Formula & Symmetry & System & measured & Method & Remark & Cell volume per atom [Å3/atom] \\
\hline
VSi$_2$ & No. 63 & - & VSi2 (P6422): volume = 12.82 Å³/atom (diffraction) & DFT (PBEsol) & - & 12.7 \\
chalcopyrite CuInTe$_2$ & - & - & volume = 29.33 Å³/atom (diffraction) & DFT (PBEsol) & - & 29.6 \\
La$_2$AlPtGe$_2$ & No. 7 & - & - & PET-OMAD-S (machine-learned potential) & - & 22.7 \\
PbMoF$_6$ & No. 148 & - & - & DFT (PBEsol) & doubtful & 19.0 \\
HfTiSe$_2$Te$_2$ & No. 10 & +1% uniaxial strain along [010] & - & DFT (LDA) & - & 24.1 \\
MnRh$_2$In & No. 166 & - & - & hybrid DFT (HSE06) & - & 15.4 \\
Y3SiC & Pm-3m & - & - & DFT (PBEsol) & - & 21.4 \\
Rb$_2$CdZn$_2$O$_4$ & No. 12 & - & - & hybrid DFT (HSE06) & - & 16.3 \\